SrCuSb (P63/mmc): calculated and measured properties

Shear modulus: lab: 35 GPa (polycrystal, 99% dense, 295 K, sing-around ultrasonics) | calculated: PET-OMat-S (machine-learned potential) 31.49 GPa; r²SCAN 38 GPa; r²SCAN+rVV10 39.9 GPa; GGA-PBEsol 36.59 GPa
Lattice constant c: lab: 8.81 Å (single crystal, single-crystal X-ray photographs) | calculated: GGA-PBEsol 8.747 Å; r²SCAN 8.897 Å